Computed values

Q: What does DFT-r2SCAN give for FeZn [P4/mmm]?
A: The maximum atomic magnetic moment μ_max is 2.73 μB, the saturation magnetization is 1.17 T, the magnitude of the spin polarization at the Fermi level is 38 % and the min(E_non-FM) − EFM is 49 meV per magnetic atom.

Task: estimate the r2SCAN+U result for HfV4O6 [C2/m].
Answer: K0 152 GPa

Task: estimate the r2SCAN+rVV10 result for BiIrO3 [R-3].
Answer: volume per atom 14 Å3/atom

Task: estimate the DFT-r2SCAN result for Mn2MoSi [Fm-3m].
Answer: crystallographic density Dx 8.21 g/cm³, decomposition energy (negative if stable) 176 meV atom⁻¹, atomization energy per atom 4.31 eV/atom and electronic density of states at the Fermi level N(EF) 0.40 per eV per atom

Q: What does DFT-r2SCAN give for Mg2WFe [P4/nmm]?
A: The volume per atom is 18 Å3/atom.

Q: What does DFT-r2SCAN give for the (10-13) Co2BeB surface [P-6m2]?
A: The surface formation energy is 2.2 J m-2.

Task: estimate the r2SCAN+U result for FeScTaO5 [P-1].
Answer: maximum atomic magnetic moment μ_max 3.49 μB and min(E_non-FM) − EFM -8 meV per magnetic atom

Q: What does r2SCAN+rVV10 give for InSb [P-3m1]?
A: The volume per atom is 35 Å3/atom.
As measured, InSb (F-43m) has a volume of 33.85 Å³/atom (diffraction).